Computed values

Compound & Space group & Case & Theory & Remark & Result & observed \\
\hline
SnPbTe$_{2}$ & P$\bar{6}$m2 & SL with (m, n) = (4, 4) & DFT-r2SCAN & - & density of states within about 0.4 eV of the Fermi energy 0.138 states/eV per atom & - \\
Zr$_{3}$GaN & Cmcm & - & mTASK & - & theoretical band gap 0.0 eV & - \\
TaAs2 & C2/m & - & DFT-PBEsol & - & enthalpy of formation -0.5 eV atom⁻¹ & - \\
Cr$_{2}$TiTe$_{2}$Se$_{2}$ & P2$_{1}$/m & SL with (m, n) = (2, 2) & DFT-PBEsol & - & enthalpy of formation -0.5 eV atom⁻¹ & - \\
La4Au3Ga & Pmm2 & - & DFT-PBEsol & - & enthalpy of formation -0.7 eV atom⁻¹ & - \\
ScAlTe3 & Imm2 & 1 + 1 superlattice & MS1 & - & volume 41 Å3/atom & - \\
ZrTiMn$_{2}$Co$_{2}$ & Imm2 & SL with (m, n) = (1, 1) & LDA (VWN) & - & magnetization M 0.2 μB/atom & - \\
Ca4LaLuGe2N2 & P4/mmm & 2 + 2 superlattice & SevenNet-0 (machine-learned potential) & - & enthalpy of formation -0.9 eV atom⁻¹ & - \\
Zn$_{2}$Pb$_{2}$PBi$_{2}$Sb & P1 & - & PBEsol+D3 & - & density of states within about 0.4 eV of the Fermi energy 0.234 states/eV per atom & - \\
NbCoGe & Pnma & - & BEEF-vdW & doubtful: it includes the strain energy of another functional's geometry & enthalpy of formation -0.4 eV atom⁻¹ & - \\
CdHgSn2Se2 & Pccm & 1 + 1 superlattice & DFT-r2SCAN & - & mass per unit volume 7.270 g/cm3; ⟨d$_{NN}$⟩ 2.847 Å; unit-cell parameter a 6.030 Å; lattice constant b 9.017 Å; c 5.952 Å; mean nearest-neighbour (NN) distance of mercury for a coordination number of 8 3.227 Å & - \\
BaAu$_{2}$AlGa & Pmm2 & SL with (m, n) = (1, 1) & OFR2 & doubtful: differences from other cells or methods may come from unequal k-meshes, smearings or other settings & density of states within about 0.4 eV of the Fermi energy 0.544 states/eV per atom & - \\
TiTcNiAl & F$\bar{4}$3m & - & PET-OMat-S (machine-learned potential) & - & enthalpy of formation -0.5 eV atom⁻¹ & - \\
W$_{2}$Ag$_{2}$CuAl$_{3}$ & P4mm & - & PET-MAD-S 1.6 (machine-learned potential) & - & enthalpy of formation 0.3 eV atom⁻¹ & - \\
CuAuSn & I4/mmm & - & r2SCAN+SOC & - & density of states within about 0.4 eV of the Fermi energy 0.295 states/eV per atom & - \\
MoP & P63/mmc & - & DFT (LDA) & - & volume 14 Å3/atom & MoP (P-6m2): volume 14.35 Å³/atom (diffraction) \\
CrSCl & - & ultrathin sheet, bilayer, 0° twist, Cl atop Cl & LAK & doubtful & VBM depth below vacuum 7.2 eV & - \\
NbMoIr2Co4 & Pm & 1 + 1 superlattice & DFT-r2SCAN & - & volume 13 Å3/atom & - \\
Hf$_{3}$Zr$_{3}$GeBi$_{2}$ & P$\bar{6}$ & SL with (m, n) = (1, 1) & vdW-DF-cx & - & density of states within about 0.4 eV of the Fermi energy 0.791 states/eV per atom & - \\
FeCoRuGe & F$\bar{4}$3m & SL with (m, n) = (1, 1) & DFT-HSE06 & - & enthalpy of formation -0.4 eV atom⁻¹ & - \\
Co$_{2}$V$_{2}$Se$_{3}$S$_{3}$ & P$\bar{1}$ & SL with (m, n) = (2, 2) & DFT-HSE06 & doubtful: it includes the strain energy of another functional's geometry & enthalpy of formation -0.7 eV atom⁻¹ & - \\
alpha-Ta$_{2}$C & - & - & MACE-MPA-0 (machine-learned potential) & - & enthalpy of formation -0.6 eV atom⁻¹ & formation enthalpy -210 kJ/mol (298.15 K) \\
HgZn$_{2}$SeTe$_{2}$ & C222 & - & HISS & doubtful & theoretical band gap 0.5 eV & - \\
GeGaBiSe & P3m1 & - & PBEsol+D3 & doubtful: it includes the strain energy of another functional's geometry & enthalpy of formation -0.2 eV atom⁻¹ & - \\